Computed values

Q: What does TM give for YVO4 (space group I41/amd) (-4.5% biaxial strain in the (001) plane)?
A: The average volume per atom is 12.6 Å^3/atom.
Experimentally, unstrained YVO4 (I41/amd) has a volume of 13.28 Å³/atom (diffraction).

Q: What does MACE-MPA-0 (machine-learned potential) give for Pb6Te7Zn (space group No. 139)?
A: The lowest zone-centre optic mode frequency (negative when imaginary) is -100.9 cm-1.

Q: What does r2SCAN give for BiCsF6Zn (space group No. 149)?
A: The average volume per atom is 20.9 Å^3/atom.

Q: What does PET-OMat-S (machine-learned potential) give for Au3LiY4 (space group No. 123) (remark: without LO-TO splitting)?
A: The highest optical phonon frequency at Γ is 318 cm-1.

Q: What does TM give for InRu2Zr (space group No. 225)?
A: The ΔE_f is -0.42 eV atom⁻¹.

Q: What does DD-RSH-CAM give for aluminum arsenate (space group No. 152) (-0.75% biaxial strain in the (0001) plane)?
A: The calculated VBM–CBM gap is 9.41 eV.

Task: estimate the GFN1-xTB (tight binding) result for Ag2Br2HgI2 (space group No. 1).
Answer: directionally averaged hole effective mass (harmonic mean) 0.977 m₀, isotropic shear modulus μ (Hill approximation) 5.77 GPa, Young's modulus (Voigt–Reuss–Hill average) 14.92 GPa, ν_VRH 0.293 and longitudinal acoustic velocity (polycrystalline average) 1.882 km s⁻¹

Task: estimate the PBEsol result for MnTi2V2 (space group No. 139).
Answer: average volume per atom 13.6 Å^3/atom

Q: What does PET-MAD-S 1.6 (machine-learned potential) give for AlBGaInP4 (space group No. 82)?
A: The average volume per atom is 19.0 Å^3/atom.

Task: estimate the vdW-DF3-opt1 result for gallium(III) sulfide (space group No. 36).
Answer: ΔE_f -0.72 eV atom⁻¹
Experiment gives Ga2S3 (Cc) a formation enthalpy of -516.3 kJ/mol (298 K).

Task: estimate the optB88-vdW result for CaAg3Al2 (space group Cmmm).
Answer: average volume per atom 19.9 Å^3/atom

Q: What does revTPSS give for AuCu2In2PdZr2 (space group No. 115)?
A: The average volume per atom is 17.2 Å^3/atom.